Simulation summary

tetradymite-type Bi₂Se₂Te, under 6 GPa pressure; BLYP+D3(BJ); volume: 28 Å³ per atom [experimental value: Bi2Se2Te (R-3m) at ambient pressure: volume 29.43 Å³/atom (diffraction)]
zinc-blende BP in F4̄3m, no. 216; BLYP; volume: 12 Å³ per atom [experimental value: volume 11.68 Å³/atom (diffraction)]
PbSiP₂ in I4̄2d, no. 122; SCAN+rVV10; volume: 22 Å³ per atom
ordered Sn₀.₂₅Ge₀.₇₅ in I4̄2d, no. 122; r2SCAN meta-GGA; volume: 26 Å³ per atom
SrPdSb in P6̄m2, no. 187; rev-vdW-DF2; volume: 27 Å³ per atom
Mg₂Al₂S₂Se₃ in P3̄m1, no. 164; PET-MAD-S 1.6+D3(BJ) (machine-learned potential); volume: 22 Å³ per atom
Sc₂InN in R3̄m, no. 166; DFT (PBEsol); volume: 17 Å³ per atom
Rb₂InBiI₆ in R3̄, no. 148; PET-MAD-S 1.6 (machine-learned potential); volume: 48 Å³ per atom